DFT results

| Compound | Space group | System | Method | Remark | Result | measured |
|---|---|---|---|---|---|---|
| tetragonal YHf₂Co₃ | P4/mmm, tetragonal | - | LDA | doubtful: it includes the strain energy of another functional's geometry | ΔEf -0.4 eV atom⁻¹ | - |
| α-Mg₂P₂O₇ | - | - | PBEsol | - | volume 11 A^3/atom | volume = 10.82 Å³/atom (296 K, diffraction) |
| rhombohedral Ga₂AlB₂P₅ | R3m, rhombohedral | +2% uniaxial strain along [0001] | r2SCAN | - | lattice constant a 3.591 Å; lattice constant c 45.66 Å; density ρ 3.351 g/cm^3; ⟨dNN⟩ 2.149 Å; shortest Ga–neighbor distance in the first coordination shell 2.278 Å; longest Ga bond length in the first coordination shell 2.367 Å | - |
| Hf3Nb2N5 | C2/m | - | PBEsol | - | volume 11 A^3/atom | - |
| tetragonal MnCu₅Sb | P4/mmm, tetragonal | - | HSE06 | - | electronic DOS in a window of about ±0.2 eV centered on the Fermi energy 0.270 states/eV per atom; spin polarisation of the electronic states near the Fermi level -5.94 %; maximum local spin moment 4.235 μB | - |
| orthorhombic IrCo₃ | Imm2, orthorhombic | +0.8% biaxial strain in the (001) plane | r2SCAN | - | electronic DOS in a window of about ±0.2 eV centered on the Fermi energy 0.844 states/eV per atom; mean Fermi velocity ⟨vF⟩ 3.307 10⁵ m/s; spin polarisation of the electronic states near the Fermi level -41.20 %; maximum local spin moment 1.881 μB | - |
| hexagonal Au₅Zn | P6̄2m, hexagonal | - | r2SCAN | - | electronic DOS in a window of about ±0.2 eV centered on the Fermi energy 0.266 states/eV per atom | - |
| trigonal V₂MoS₂Se₄ | P3m1, trigonal | - | PBEsol+SOC | - | magnetization M 0.2 μB/atom | - |
| tetragonal NbIrCuAl | P4₂/mmc, tetragonal | - | LDA | - | electronic DOS in a window of about ±0.2 eV centered on the Fermi energy 0.553 states/eV per atom | - |
| Co4NiAg3 | R-3m | on the lattice of Co4NiCu3 | PBEsol | - | theoretical Eg 0.0 eV | - |
| rhombohedral InB₄N₂P₃ | R3m, rhombohedral | - | vdW-DF | doubtful: it includes the strain energy of another functional's geometry | ΔEf -0.2 eV atom⁻¹ | - |
| Zr3Ti3CoSeS | P-6 | - | PBEsol | - | bulk modulus K 150 GPa | - |
| monoclinic Pt₃ZnPbSb | Cm, monoclinic | - | PBEsol | - | volume 19 A^3/atom | - |
| GeSe2 | I-42d | -1% biaxial strain in the (110) plane | HSE06 | - | theoretical lowest direct bandgap 2.815 eV; strain energy Es 0.673 meV/atom; mean in-plane normal stress in the tension-positive convention -0.372 GPa | unstrained GeSe2 (P21/c): band gap = 2.5 eV (crystalline) |
| rhombohedral RhRu₆ | R3̄m, rhombohedral | - | HSE06 | - | ΔEf 0.1 eV atom⁻¹ | - |
| orthorhombic Mn₅Fe₆Si | Immm, orthorhombic | - | PBEsol | - | magnetization M 1.2 μB/atom | - |
| tetragonal TaNbWMo | P4₂22, tetragonal | - | HSE06 | - | electronic DOS in a window of about ±0.4 eV centered on the Fermi energy 0.636 states/eV per atom | - |
| orthorhombic TaPtSi | Pnma, orthorhombic | - | r2SCAN | - | electronic DOS in a window of about ±0.4 eV centered on the Fermi energy 0.484 states/eV per atom; Hill-averaged shear modulus GH 81.55 GPa; polycrystalline Young's modulus (Hill) 219.8 GPa; Poisson's ratio (Hill) 0.348; longitudinal sound velocity vl (polycrystalline) 4.857 km s⁻¹; shear sound speed (polycrystalline) 2.347 km s⁻¹ | - |
| orthorhombic Mn₅Co₆Si | Immm, orthorhombic | - | PBEsol+DMFT | - | long-time d-shell moment in the paramagnet (maximum over sites) 3.325 μB; largest instantaneous d-shell moment m_inst 3.533 μB | - |
| tetragonal K₂CuAuCl₆ | I4/mmm, tetragonal | +1% biaxial strain in the (001) plane | HSE06 | - | volume 28 A^3/atom | - |
| orthorhombic ordered AlAs₀.₇₅Sb₀.₂₅ | I2₁2₁2₁, orthorhombic | - | PBEsol | doubtful | mean clamped-ion dielectric constant 10.40; direction-averaged n(0) 3.225 | - |
| Cr3Al2Ga2 | Cmmm | - | MVS | - | magnetization M 1.3 μB/atom | - |
| rhombohedral CdS | R3m, rhombohedral | - | Stillinger-Weber (force field) | - | Hill-averaged shear modulus GH 41.70 GPa; polycrystalline Young's modulus (Hill) 101.9 GPa; elastic modulus C11 118.8 GPa; elastic modulus C12 34.35 GPa; elastic modulus C13 30.00 GPa; elastic modulus C33 123.2 GPa | CdS (P63mc): Young's modulus = 45 GPa; CdS (hexagonal, P63mc): shear modulus = 15 GPa (polycrystal, 293 K) |
| C10H6Al2F4N4 | C2/m | - | r²SCAN+D3(BJ) | - | average electron effective mass 3.04 mₑ | - |
| hexagonal ZrNb₂AlC₂ | P6₃/mmc, hexagonal | - | PET-OMAD-S (machine-learned potential) | - | ΔEf -0.7 eV atom⁻¹ | - |
| monoclinic Sn₄Cd₂S₃Te₃ | Pm, monoclinic | - | PBEsol | - | density ρ 6.226 g/cm^3; ⟨dNN⟩ 2.809 Å; lattice constant a 7.124 Å; b lattice parameter 4.203 Å; lattice constant c 10.50 Å; conventional-cell β 90.17 deg | - |
| rhombohedral Zn₂SnSiO₆ | R3, rhombohedral | - | PBEsol | - | total (electronic + ionic) dielectric constant 18 | - |
| MgSn3N4 | I4/mmm | - | MACE-MPA-0 (machine-learned potential) | - | lowest zone-center optical phonon frequency (negative if imaginary) 81.50 1/cm | - |
| orthorhombic Si₂CAs₄ | Aea2, orthorhombic | - | r2SCAN | - | volume 24 A^3/atom | - |
| orthorhombic BeCu₂PbSe₄ | Ama2, orthorhombic | - | HSE06 | doubtful: it includes the strain energy of another functional's geometry | relative energy E_rel (reference: I4̄2m ordering) 22.93 meV/atom | - |
| trigonal CoPdAu₂In | P3m1, trigonal | - | HSE06 | - | volume 19 A^3/atom | - |
| tetragonal TaMo₂B₂ | P4/mbm, tetragonal | +1.6% biaxial strain in the (001) plane | r2SCAN | - | lattice constant a 6.188 Å; lattice constant c 3.143 Å; density ρ 10.88 g/cm^3; ⟨dNN⟩ 2.232 Å; shortest Mo–neighbor distance in the first coordination shell 2.391 Å; longest Mo bond length in the first coordination shell 2.456 Å | - |